crystal & symmetry & theory & result & observed \\
\hline
wurtzite LiF & P6_3mc & HSE & calculated smallest direct gap 9.96 eV; crystal density 2.16 g/cm^3; decomposition energy (negative if stable) -761 meV atom⁻¹ & LiF (Fm-3m): band gap 14.0 eV; LiF (cubic, Fm-3m): density 2.64 g/cm³ (298 K) \\
Lu3GaO6 & R3 & HSE & calculated smallest direct gap 5.70 eV; crystal density 9.13 g/cm^3 & - \\
Rb2PdF5 & P4/mmm & HSE & calculated smallest direct gap 3.02 eV; crystal density 3.82 g/cm^3 & - \\
LaMoN3 & R3c & HSE & calculated smallest direct gap 2.35 eV & - \\
CoP2 & P2_1/c & HSE & calculated smallest direct gap 0.77 eV & band gap 0.34 eV (powder, temperature dependence of resistivity) \\
Ag2PbO2 & C2/c & HSE & calculated smallest direct gap 2.49 eV & - \\
Cs3IO2(IO3)2 & Cm & HSE & calculated smallest direct gap 3.21 eV & - \\
Tl2HfBr6 & P4/mnc & HSE & calculated smallest direct gap 4.15 eV; calculated band gap with SOC 3.90 eV & - \\